Computed values

crystal & symmetry & theory & atomic volume [Å³ per atom] & experimental value \\
\hline
U-Ir-Sn compound U$_{2}$Ir$_{2}$Sn & P4/mbm & r2SCAN & 21.2 & - \\
Hf$_{3}$Zr$_{3}$AuSb$_{2}$ (hafnium zirconium gold antimonide) & P$\bar{6}$2m & r2SCAN & 21.9 & - \\
LaInSn$_{2}$Br$_{8}$ (lanthanum indium tin bromide) & P2/m & r2SCAN+rVV10 & 36.4 & - \\
K$_{3}$ScNp$_{2}$Te$_{6}$ (potassium scandium neptunium telluride) & C2/m & r2SCAN+rVV10 & 35.2 & - \\
potassium germanide & I4$_{1}$/acd & r2SCAN & 31.3 & KGe (P-43n): volume 32.65 Å³/atom (296 K, diffraction) \\
C$_{9}$H$_{5}$AsS$_{2}$ & P2$_{1}$/c & r2SCAN+rVV10 & 12.5 & - \\
Y$_{6}$MnSb$_{2}$ (yttrium manganese antimonide) & P$\bar{6}$2m & r2SCAN+rVV10 & 27.9 & - \\
Ni-Pt-Cu compound NiPtCu$_{2}$ & C2/m & r2SCAN & 12.3 & - \\
AtCl$_{2}$Fr & R$\bar{3}$m & r2SCAN+rVV10 & 36.6 & - \\
beta-gold monoselenide & C2/m & r2SCAN & 23.8 & volume 23.02 Å³/atom (diffraction) \\
Cs$_{2}$TlRh$_{3}$F$_{12}$ (cesium thallium rhodium fluoride) & R$\bar{3}$m & r2SCAN & 17.2 & - \\
CaBi$_{2}$NbO$_{8}$ (calcium bismuth niobium oxide) & Cmmm & r2SCAN & 13.8 & - \\